Calculated properties

| crystal | symmetry | case | experimental value | functional | result |
|---|---|---|---|---|---|
| cadmium mercury zinc selenide (Cd2HgZnSe4) | Cm, No. 8 | (001) plane strained biaxially by +1.6%, remaining dimensions unchanged | - | DFT-HSE06 | computed smallest direct gap 1.019 eV; energy relative to the unstrained cell 4.990 meV/atom; mean in-plane stress, positive in tension 1.754 GPa |
| Mg3 N1 Sb1 | Pm-3m, No. 221 | at p = 2 GPa | Mg3 N1 Sb1 (Pm-3m): smallest direct gap 1.3 eV (film, 295 K, optical absorption onset) | DFT-HSE06 | computed smallest direct gap 1.551 eV |